First-principles data

Task: estimate the r2SCAN meta-GGA result for V2Cu3Ag3Te8 (space group R3m).
Answer: volume 28.9 Å³/atom

Q: What does r2SCAN meta-GGA give for Ti2ONF2 (space group P4/mmm)?
A: The volume is 10.7 Å³/atom.

Q: What does r2SCAN+U give for Cu3VO4 (space group C2)?
A: The volume is 11.7 Å³/atom.

Task: estimate the r2SCAN+rVV10 result for SnGeS2 (space group P21/m).
Answer: volume 27.0 Å³/atom

Task: estimate the r2SCAN meta-GGA result for Rh2YSi2 (space group I4/mmm).
Answer: volume 16.2 Å³/atom

Task: estimate the r2SCAN+rVV10 result for ZnMg3Po4 (space group P-43m).
Answer: volume 35.0 Å³/atom

Q: What does HSE06+D3 give for SnS2 (space group I-42d)?
A: The volume is 25.8 Å³/atom.

Task: estimate the r2SCAN meta-GGA result for Hg2Ag2AsI2Br (space group P-4m2).
Answer: volume 33.7 Å³/atom

Q: What does HSE06 hybrid DFT give for GeSbTe3 (space group R-3)?
A: The volume is 35.0 Å³/atom.

Q: What does r2SCAN meta-GGA give for PtRu (space group P4/nmm)?
A: The volume is 14.4 Å³/atom.

Task: estimate the r2SCAN meta-GGA result for GeS2 (space group P-4m2).
Answer: volume 23.9 Å³/atom
In the lab, GeS2 (I-42d) shows a volume of 22.88 Å³/atom (diffraction).

Task: estimate the r2SCAN meta-GGA result for LiTi8C7O2 (space group P-3m1).
Answer: volume 9.9 Å³/atom

Task: estimate the rev-vdW-DF2 result for MgBaSi (space group P4/nmm).
Answer: volume 27.8 Å³/atom
In experiments on it, the volume is 27.88 Å³/atom (diffraction).

Task: estimate the HSE06 hybrid DFT result for Cu3Ag3Sn4Si6P12 (space group R3m).
Answer: volume 19.2 Å³/atom

Task: estimate the r2SCAN meta-GGA result for IrLi2As (space group F-43m).
Answer: volume 13.0 Å³/atom

Task: estimate the r2SCAN+rVV10 result for Be2PoTe (space group P-4m2).
Answer: volume 23.6 Å³/atom

Task: estimate the r2SCAN+rVV10 result for SnY2SiTe6 (space group Cmc21).
Answer: volume 34.8 Å³/atom

Task: estimate the DFT (PBEsol) result for Hf4CN3 (space group Pmmm).
Answer: volume 11.6 Å³/atom

Q: What does r2SCAN meta-GGA give for Al2MgSiP4 (space group Pc)?
A: The volume is 20.8 Å³/atom.

Task: estimate the r2SCAN meta-GGA result for CaPd3O4 (space group Pm-3n).
Answer: volume 11.9 Å³/atom
When CaPd3O4 (Pm-3n) is measured, the volume is 11.86 Å³/atom (diffraction).

Task: estimate the r2SCAN meta-GGA result for LuS2 (space group P-1).
Answer: volume 22.2 Å³/atom

Task: estimate the r2SCAN0 result for Be3Lu4O9 (space group P21/c).
Answer: volume 11.9 Å³/atom

Q: What does r2SCAN+U give for NbCrMnO6 (space group P42nm)?
A: The volume is 10.3 Å³/atom.

Q: What does r2SCAN meta-GGA give for KInSn2Ge3 (space group Cmc21)?
A: The volume is 27.7 Å³/atom.